Calculated properties

When Bi5TiLa3 (P63/mcm, hexagonal) is calculated with r²SCAN+rVV10, the shear modulus μ is 32 GPa and the modulus of elasticity is 81 GPa.

We ran r2SCAN on TlNbOBr4 (P4) and found that its average volume per atom is 30 Å^3/atom.

When Mn5CuO8 (I-4m2, tetragonal) is calculated with r2SCAN, the calculated E_gap is 0.0 eV.

When FeCsBr2F (I4/mmm, tetragonal) is calculated with r2SCAN, the net magnetization is 0.0 μB/atom.

When PbCs3Br5 (C2/c, monoclinic) is calculated with r²SCAN+rVV10, the average volume per atom is 42 Å^3/atom.

When NiCsF6 (R-3, rhombohedral) is calculated with r²SCAN+U, the average volume per atom is 16 Å^3/atom.

When NbAgCs2Se4 (Fddd) is measured, the volume is 34.89 Å³/atom (diffraction). We ran HSE06 on NbAgCs2Se4 (Fddd, orthorhombic) and found that its average volume per atom is 37 Å^3/atom.

We ran HSE06 on Hg3Cs2Te4 (Pbcn, orthorhombic) and found that its calculated Eg (direct) is 1.87 eV.

We ran PBE on RhSr (Pm-3m, cubic) and found that its crystallographic density Dx is 6.71 g/cm³, its cohesive energy (E_coh) is 3.66 eV atom⁻¹ and its density of states at the Fermi level is 0.71 per eV per atom.

When Cs7SbTe (F-43m, cubic) is calculated with HSE06, the calculated E_gap is 0.3 eV.

We ran a learned potential, on a structure that the potential relaxed and DFT didn't on PbY (I41/amd, tetragonal) and found that its V_MLIP (MLIP-relaxed geometry, not DFT-relaxed) is 28.01 Å^3/atom, its MLIP formation energy (MLIP-relaxed structure, no DFT relaxation) is -0.652 eV atom⁻¹ and its energy relative to competing phases from a machine-learning potential, on a geometry optimized with the potential but not with DFT is 28 meV per atom.

We ran r2SCAN on NaBa2ZrN3 (P4/nmm) (no spin) and found that its E_f is -0.9 eV atom⁻¹.

We ran r2SCAN on FeCo2LiS4 (C2, monoclinic) and found that its net magnetization is 0.0 μB/atom.

We ran r²SCAN+rVV10 on Cr2CCl2 (P-3m1, trigonal) and found that its calculated E_gap is 1.3 eV.

We ran r²SCAN+rVV10 on K2Ti5O8N2 (Cm) and found that its crystallographic density Dx is 3.81 g/cm³, its energy relative to the most stable decomposition products is 27 meV per atom and its cohesive energy (E_coh) is 6.28 eV atom⁻¹.

In experiments on CaSO4 (anhydrous, Cmcm), the formation enthalpy is -1432.7 kJ/mol (298 K). We ran r2SCAN on calcium sulfate (R3m, rhombohedral) and found that its E_f is -2.3 eV atom⁻¹.